First-principles data

Task: estimate the DFT-r2SCAN result for RbAgF2 (space group R-3m).
Answer: theoretical smallest direct gap 3.869 eV

Task: estimate the r²SCANh result for GaAl3N3P (space group Amm2, no. 38) (uniaxial strain ∥ [010]: -0.5%).
Answer: theoretical smallest direct gap 0.499 eV

Task: estimate the DFT (LDA) result for InAl3PAs3 (space group Pmm2) (at 8 GPa).
Answer: theoretical smallest direct gap 1.083 eV

Task: estimate the r²SCAN50 result for ordered Hg0.5Cd0.5S0.5Te0.5 (space group P3m1, no. 156).
Answer: theoretical smallest direct gap 2.540 eV

Task: estimate the EV93 result for AgCNS (space group Pnnm, no. 58) (+1.5% (001) biaxial strain, out-of-plane dimension fixed).
Answer: theoretical smallest direct gap 2.695 eV

Task: estimate the DFT-PBEsol result for NaBi2TaO6 (space group R3, no. 146) ((10-10) biaxial strain, ε = +1.5%).
Answer: theoretical smallest direct gap 3.174 eV

Task: estimate the evGW0@r²SCAN result for CuAgGa2S2Se2 (space group P1, no. 1).
Answer: theoretical smallest direct gap 1.304 eV

Task: estimate the DFT-PBEsol result for SrMgO4 (space group C2).
Answer: theoretical smallest direct gap 3.480 eV

Task: estimate the DFT-HSE06 result for CdGeO3 ilmenite (space group R-3, no. 148).
Answer: theoretical smallest direct gap 3.540 eV

Task: estimate the B3PW91 result for Cd5PbS4Se2 (space group P3m1, no. 156).
Answer: theoretical smallest direct gap 2.178 eV

Q: What does HSE06+D3(BJ) give for Ti3PtS4Se2Te2 (space group P1, no. 1) (with the lattice vectors of Sn3PtS4Se2Te2) (remark: doubtful: this method may have relaxed the cell to another structure than the given one)?
A: The theoretical smallest direct gap is 0.849 eV.

Task: estimate the DFT-HSE06 result for B2NP (space group P-4m2, no. 115) ((110) biaxial strain, ε = +1.2%).
Answer: theoretical smallest direct gap 2.241 eV

Measurements on unstrained ScNbO4 (monoclinic wolframite-type, P2/c) find a band gap of 4.8 eV (powder, UV-vis diffuse reflectance).
Q: What does DFT (LDA) give for ScNbO4 (space group C2/m, no. 12) (with the lattice vectors of AlNbO4)?
A: The theoretical smallest direct gap is 3.846 eV.

Task: estimate the TASK result for CsLaIn2I6 (space group R3).
Answer: theoretical smallest direct gap 2.732 eV

Q: What does DFT-HSE06 give for Y2Ga2AlN5 (space group R-3m)?
A: The theoretical smallest direct gap is 2.653 eV.

Task: estimate the DD-PBE0+SOC result for alpha-BaHfP2O8 ([001] axis strained by +1.5%, remaining dimensions unchanged).
Answer: theoretical smallest direct gap 8.723 eV